First-principles data

DFT-PBEsol predicts that a sheet of InTe has an ionization potential of 5.48 eV.
DFT (LDA) gives CoNiPAs (Pmm2) (pressurized to 4 GPa) a density of states within about 0.2 eV of the Fermi level of 0.591 states/eV per atom.
MACE-MPA-0 (machine-learned potential) predicts that Ba2ZrTiO6 (P4/mmm) (+0.8% uniaxial strain along [001]) has a volume of 14.4 Å³/atom.
hybrid DFT (HSE06) predicts that Rb2ReF6 (P-3m1) has a magnetic moment of 0.33 μB/atom.
DFT (r2SCAN) gives Zr2N2O (Cc) (at the lattice parameters of Ti2N2O) a calculated smallest direct gap of 2.589 eV.
DFT-PBE gives SrSc2HfO6 (P4/mmm) a lattice constant a of 3.957 Å, a lattice constant c of 8.170 Å, a density of 5.868 g/cm³ and a mean distance to the nearest neighbour of 2.140 Å.
DFT (LDA) gives AlB3As4 (Imm2) a formation energy of 0.55 eV/atom.
PET-OMAD-S (machine-learned potential) predicts that Cu4InAu3Sn4 (P4mm) (under biaxial strain of -0.8% in the (001) plane) has an energy relative to the unstrained cell of 0.809 meV/atom and a mean in-plane stress, positive in tension of -0.885 GPa.
DFT-PBEsol gives Nb6TlIn (Pm-3) a density of 9.987 g/cm³, a mean distance to the nearest neighbour of 2.702 Å, a lattice constant a of 5.263 Å and a mean distance from the Tl site to its 12 nearest neighbours of 2.944 Å.
DFT-PBE predicts that α-quartz silica (P3121) has a volume of 13.4 Å³/atom. Experiment gives SiO2 (P3121) a volume of 12.56 Å³/atom (298 K, diffraction).
DFT-PBEsol predicts that Na2PO8F (P3) has a volume of 18.1 Å³/atom.
DFT-PBE gives BaCo9As3P2 (P63/mmc) a largest spin moment on one atom of 0.000 μB.